{"formula": "Ga2Al2SnO8", "sg": "No. 12", "xc": "HSE06@PBE", "theoretical band-gap energy [eV]": 4.8}
{"formula": "InSbSeTe2", "case": "freestanding sheet", "xc": "r²SCAN", "theoretical minimum vertical band gap [eV]": 1.170}
{"formula": "Si7C4Ge3", "sg": "No. 44", "case": "-1.5% biaxial strain in the (001) plane", "xc": "PBEsol", "theoretical band-gap energy [eV]": 0.0}
{"formula": "NaPt3Al", "sg": "No. 191", "case": "+1% uniaxial strain along [0001]", "xc": "PBE", "remark": "doubtful", "D(E) averaged from about 0.2 eV below to about 0.2 eV above EF [states/eV per atom]": 0.333}
{"formula": "TiZrO4", "sg": "Cmmm", "case": "at 5 GPa", "xc": "rev-vdW-DF2", "theoretical band-gap energy [eV]": 2.1, "observed": "TiZrO4 (alloy, Pbcn) at ambient pressure: band gap 3.65 eV (diffuse reflectance at room temperature)"}
{"formula": "CoZn5O6", "sg": "No. 156", "xc": "SevenNet-l3i5 (machine-learned potential)", "lowest zone-centre optic mode frequency (negative when imaginary) [cm^-1]": 46.74}
{"formula": "Hf2Zr3Se10", "sg": "No. 139", "xc": "MACE-MPA-0 (machine-learned potential)", "lowest zone-centre optic mode frequency (negative when imaginary) [cm^-1]": -25.57}
{"formula": "FeB-type LaSi", "sg": "Pnma", "case": "at 3 GPa", "xc": "PBEsol", "D(E) averaged from about 0.2 eV below to about 0.2 eV above EF [states/eV per atom]": 0.875, "melting point [K]": 1734, "observed": "LaSi (Pnma) at ambient pressure: melting point 1893 K (polycrystal, differential thermal analysis)"}
{"formula": "Ta2NbCo9", "sg": "No. 164", "case": "+1.5% uniaxial strain along [11-20]", "xc": "PET-OMat-S (machine-learned potential)", "strain-induced change in total energy [meV per atom]": 2.387, "uniaxial stress (tension positive) [GPa]": 4.165}
{"formula": "Cd4HgS5", "sg": "No. 44", "case": "+2% biaxial strain in the (001) plane", "xc": "LDA", "average electron effective mass [mₑ]": 0.06}
{"formula": "PbGe", "sg": "F-43m", "xc": "r²SCAN", "theoretical density [g/cm³]": 7.280, "average nearest-neighbor distance [angstrom]": 2.747, "unit cell dimension a [angstrom]": 6.344, "⟨d⟩ from the Pb site to its 4 NNs [angstrom]": 2.747}
{"formula": "Gd2SeP", "sg": "No. 166", "case": "+0.5% biaxial strain in the (0001) plane", "xc": "PET-OMat-S (machine-learned potential)", "strain-induced change in total energy [meV per atom]": 0.445, "average in-plane stress (tensile positive) [GPa]": 0.584}
{"formula": "L12 Pd3Fe", "xc": "SevenNet-l3i5 (machine-learned potential)", "vL (polycrystal) [km/s]": 5.161, "speed of sound (shear waves, polycrystal) [km/s]": 2.584, "Debye temperature from elastic constants [K]": 351.5}
{"formula": "CdZnO2", "sg": "P3m1", "xc": "HSE06", "theoretical band-gap energy [eV]": 1.5}
{"formula": "W2Ta2Se7Te", "sg": "No. 6", "xc": "optB88-vdW", "mean atomic volume [Å^3/atom]": 23}
{"formula": "ZrMo3S8", "sg": "No. 25", "case": "+2.4% biaxial strain in the (010) plane", "xc": "LDA", "remark": "doubtful: the average over energy may be far from the value at the Fermi level itself, and can even change the other way", "D(E) averaged from about 0.4 eV below to about 0.4 eV above EF [states/eV per atom]": 0.319}
{"formula": "TaTi2NbO8", "sg": "No. 47", "xc": "r²SCAN", "mean atomic volume [Å^3/atom]": 11}
{"formula": "CoF2", "sg": "P42/mnm", "case": "on the lattice of MnF2", "xc": "PBE+U", "max. atomic spin moment ms [Bohr magnetons]": 2.714, "observed": "unstrained CoF2 (rutile, P42/mnm): ordered moment 2.57 μB (powder, for Co, neutron diffraction)"}
{"formula": "ThCr2Si2-type LaCo2Si2", "sg": "No. 139", "xc": "PET-OMat-S (machine-learned potential)", "mean atomic volume [Å^3/atom]": 16, "observed": "volume 16.27 Å³/atom (diffraction)"}
{"formula": "Sc2O3", "sg": "P-3m1", "xc": "r²SCAN", "theoretical minimum vertical band gap [eV]": 4.581, "observed": "Sc2O3 (Ia-3): band gap 5.9 eV (single crystal)"}
{"formula": "W2Se3Te", "sg": "No. 164", "xc": "rev-vdW-DF2", "hole conductivity effective mass (directional harmonic mean) [mₑ]": 1.057, "E_rel (reference: P3m1 ordering, 6% unlike pairs) [meV per atom]": 1.252}
{"formula": "low cristobalite (silica)", "xc": "PBE", "mean atomic volume [Å^3/atom]": 15, "observed": "volume 14.40 Å³/atom (338 K, diffraction)"}
{"formula": "Pb2ZrHfO6", "sg": "No. 107", "xc": "LAK", "average electron effective mass [mₑ]": 0.34}
{"formula": "LaZnSn", "sg": "No. 46", "case": "-0.8% uniaxial strain along [010]", "xc": "revPBE", "D(E) averaged from about 0.2 eV below to about 0.2 eV above EF [states/eV per atom]": 0.580}